Within HSE, cubic ZrO<sub>2</sub> [Fm-3m] is found to have a calculated E<sub>g</sub>^dir of 5.38 eV. Experimentally, ZrO2 (monoclinic, P21/c) has a smallest direct gap of 5.3 eV (electron energy loss spectroscopy).
Within HSE, double perovskite Ca<sub>2</sub>InTaO<sub>6</sub> is found to have a calculated E<sub>g</sub>^dir of 5.85 eV and a calculated band gap with SOC of 5.62 eV.
LiCuIn2Se4 [I-4] was studied in HSE, where its calculated E<sub>g</sub>^dir equals 1.56 eV and its calculated band gap with SOC equals 1.47 eV. Measurements on LiCuIn2Se4 (alloy, I-42d) find a band gap of 1.5 eV.
Within HSE, LiCuTe [P4/nmm] is found to have a calculated E<sub>g</sub>^dir of 2.32 eV and a calculated band gap with SOC of 1.79 eV.
Sr<sub>3</sub>AlAs<sub>3</sub> [Cmce] was studied in HSE, where its calculated E<sub>g</sub>^dir equals 1.60 eV.
Within HSE, bixbyite In<sub>2</sub>O<sub>3</sub> is found to have a calculated E<sub>g</sub>^dir of 2.65 eV. Experimentally, In2O3 (Ia-3) has a band gap of 2.7 eV.
Within HSE, Y<sub>3</sub>InO<sub>6</sub> [R-3] is found to have a calculated E<sub>g</sub>^dir of 5.39 eV, a density ρ of 5.51 g/cc and an energy above the convex hull of competing phases of 8 meV atom⁻¹. In the lab, Y1.5In0.5O3 (alloy, Ia-3) shows a band gap of 4.7 eV (film, UV-vis transmission).
Rb2CdSnTe4 [I-42m] was studied in HSE06+D3, where its calculated E<sub>g</sub>^dir equals 1.85 eV, its calculated band gap with SOC equals 1.23 eV, its density ρ equals 5.62 g/cc and its energy above the convex hull of competing phases equals -40 meV atom⁻¹.